Benchmark for MgSO3·6H2O (R3)

Formation energy: calculated: r2SCAN+rVV10 -1.3 eV/atom | expt.: -2819 kJ/mol for MgSO3(H2O)6, or -1.27 eV/atom (formation enthalpy, 298 K); -2817.5 kJ/mol for MgSO3(H2O)6, or -1.2696 eV/atom (formation enthalpy, hexagonal, 298 K)
Volume: calculated: r2SCAN+rVV10 8.61 Å³/atom | expt.: 8.90 Å³/atom (diffraction); 8.81 Å³/atom (diffraction)
Density: calculated: r2SCAN+rVV10 1.78 g/cm³ | expt.: 1.725 g/cm³ (hexagonal); 1.72 g/cm³ (hexagonal, 298 K); 1.723 g/cm³ (hexagonal, calculated crystallographic density)